Computed values

DFT (r2SCAN) gives MgCdZn4Se6 (P3m1) (-0.75% uniaxial strain along [1-100]) a mean electron effective mass of 0.13 electron masses. r2SCAN+SOC gives La2BiTe (Fddd, no. 70) a volume of 35.5 Å³ per atom. DFT (r2SCAN) gives MoSiGe (P3212) (-1.5% biaxial strain in the (11-20) plane) a volume of 13.9 Å³ per atom. DFT (PBEsol) predicts that VRu2MoN4 (P3m1, no. 156) has a density of states within about 0.2 eV of the Fermi level of 0.768 states/eV per atom. DFT (LDA) predicts that Tl2HfBr5I (I4mm) has a mean electron effective mass of 1.04 electron masses. DFT (LDA) gives Ca2MnSe3 (Cmcm, no. 63) (spin-restricted) a calculated band gap of 0.00 eV. HLE16 gives Ag2SbGaTe4 (C2, no. 5) (remark: doubtful) a hole mass (harmonic mean over directions) of 0.840 m_e. r2SCAN+rVV10 predicts that Cs2NiF5 (P4/mmm, no. 123) has a formation energy of -2.65 eV per atom. DFT (PBEsol) gives LiAg2PS4 (I-42m, no. 121) (remark: without LO-TO splitting) a highest zone-center phonon frequency of 496 cm⁻¹. DFT (r2SCAN) predicts that In2Si2O7 (C2/m) (-3% biaxial strain in the (010) plane) has a mean electron effective mass of 0.38 electron masses. rev-vdW-DF2 gives L12 YPd3 (Pm-3m) a volume of 17.3 Å³ per atom. When it is measured, the volume is 16.89 Å³/atom (diffraction). HSE06+D3 gives Hf2Sn3S2Se8 (P3m1) (+1.5% biaxial strain in the (0001) plane) a volume of 26.2 Å³ per atom. hybrid DFT (HSE06) predicts that NiPd2CuSn4 (C2/m, no. 12) has a density of states within about 0.2 eV of the Fermi level of 0.318 states/eV per atom. TM predicts that B19 MoPt has a calculated band gap of 0.00 eV. DFT (r2SCAN) predicts that UCd2O5 (C2/c, no. 15) (biaxially strained by +2% in the (001) plane) has a lowest optical phonon at the zone centre (negative if imaginary) of 45.35 cm⁻¹, a mean electronic relative permittivity of 4.544 and a long-wavelength refractive index (mean over directions) of 2.132. DFT (r2SCAN) predicts that PbSnO3 (R-3) (+3% uniaxial strain along [1-100]) has a mean transverse strain of -1.724 %.